Computed values

We ran HISS on orthorhombic MgCa<sub>4</sub>Te<sub>5</sub> (Immm, no. 71) and found that its mean atomic volume is 31 Å³/atom.
We ran BEEF-vdW on tetragonal TiZrGe<sub>2</sub>Sb<sub>2</sub> (P4mm, no. 99) and found that its mean atomic volume is 20 Å³/atom.
We ran r2SCAN-L on cubic SnTi<sub>3</sub> (Pm-3m, no. 221) and found that its mean atomic volume is 18 Å³/atom.
When monoclinic TaLaMg<sub>2</sub>O<sub>6</sub> (P2<sub>1</sub>/c, no. 14) is calculated with DFT-r2SCAN, the mean atomic volume is 12 Å³/atom.
We ran MACE-MPA-0 (machine-learned potential) on trigonal SrHOBr (P3m1, no. 156) and found that its mean atomic volume is 21 Å³/atom.
We ran DFT-PBEsol on orthorhombic RhPtMo<sub>2</sub> (Cmmm, no. 65) and found that its mean atomic volume is 15 Å³/atom.
We ran DFT (LDA) on stannite copper cadmium tin selenide (I-42m, no. 121) and found that its mean atomic volume is 23 Å³/atom. Measurements on Cu2CdSnSe4 (I-42m) find a volume of 24.26 Å³/atom (diffraction).
We ran DFT-PBEsol on In4GaP2Sb3 (R3m) (+0.8% biaxial strain in the (0001) plane) and found that its mean atomic volume is 30 Å³/atom.
We ran MACE-MPA-0 (machine-learned potential) on cubic perovskite NbBaO<sub>3</sub> and found that its mean atomic volume is 14 Å³/atom. In the lab, it shows a volume of 13.18 Å³/atom (diffraction).
We ran PET-OMat-S (machine-learned potential) on Li2HgSnSeTe3 (Cm) and found that its mean atomic volume is 32 Å³/atom.
We ran DFT-PBEsol on BaCuSi (P63/mmc) and found that its mean atomic volume is 24 Å³/atom.
We ran DFT-HSE06 on monoclinic Ta<sub>4</sub>P<sub>4</sub>TeSe<sub>3</sub> (C2, no. 5) and found that its mean atomic volume is 18 Å³/atom.
When ZnSiF6 (R-3) is calculated with HSE03, the mean atomic volume is 12 Å³/atom.
We ran DFT-PBEsol on orthorhombic Mg<sub>2</sub>LiNaB<sub>2</sub>N<sub>4</sub> (C222, no. 21) and found that its mean atomic volume is 14 Å³/atom.
When tetragonal magnesium cyanamide (I-42d, no. 122) is calculated with optB86b-vdW, the mean atomic volume is 14 Å³/atom.
We ran MACE-MPA-0 (machine-learned potential) on tetragonal Mg<sub>4</sub>CsAs<sub>3</sub> (P4/mmm, no. 123) and found that its mean atomic volume is 28 Å³/atom.
We ran MACE-MPA-0 (machine-learned potential) on trigonal Sn<sub>2</sub>Ni<sub>2</sub>ScLa (P-3m1, no. 164) and found that its mean atomic volume is 21 Å³/atom.
We ran vdW-DF3-opt1 on wurtzite-derived Mg2SbN3 (Cmc21) and found that its mean atomic volume is 14 Å³/atom.
We ran DFT-HSE06 on orthorhombic Al<sub>3</sub>GaN<sub>3</sub>P (Amm2, no. 38) (at p = 5 GPa) and found that its mean atomic volume is 12 Å³/atom.
When orthorhombic GaLuTe<sub>3</sub> (Cmc2<sub>1</sub>, no. 36) is calculated with r2SCAN+D3(BJ)-ATM, the mean atomic volume is 33 Å³/atom.
We ran DFT-HSE06 on cubic PbCuRhTi (F-43m, no. 216) and found that its mean atomic volume is 16 Å³/atom.
We ran MACE-MPA-0 (machine-learned potential) on monoclinic Nb<sub>2</sub>Ca<sub>3</sub>O<sub>8</sub> (C2/m, no. 12) and found that its mean atomic volume is 16 Å³/atom.
When tetragonal HgW<sub>8</sub> (I4/mmm, no. 139) is calculated with DFT-r2SCAN, the mean atomic volume is 16 Å³/atom.
When cubic RuTaP (F-43m, no. 216) is calculated with PET-MAD-S 1.6+D3(BJ) (machine-learned potential), the mean atomic volume is 16 Å³/atom.
When tetragonal CoTa<sub>4</sub>Si (I422, no. 97) is calculated with HSE03+SOC, the mean atomic volume is 16 Å³/atom.
We ran DFT-PBEsol on antiperovskite Sr3SnO (Pm-3m) and found that its mean atomic volume is 27 Å³/atom.
We ran DFT (LDA) on monoclinic Ge<sub>3</sub>S<sub>2</sub>BrCl (Cm, no. 8) and found that its mean atomic volume is 23 Å³/atom.
When W2AgRh (Pmm2) is calculated with DFT (LDA), the mean atomic volume is 15 Å³/atom.
When monoclinic SnMn<sub>2</sub>Se<sub>4</sub> (P2/m, no. 10) is calculated with DFT-PBEsol (remark: doubtful: it relaxed to a cell whose proportions differ from the given one's by over 8%), the mean atomic volume is 21 Å³/atom.
We ran DFT-HSE06 on orthorhombic CaGe (Cmcm, no. 63) and found that its mean atomic volume is 25 Å³/atom.
When tetragonal Mg<sub>2</sub>SiGeBi<sub>4</sub> (I-4, no. 82) is calculated with r2SCAN+rVV10, the mean atomic volume is 33 Å³/atom.
When Zr2TiNb6 (Fmmm) is calculated with r2SCAN+D3(BJ), the mean atomic volume is 19 Å³/atom.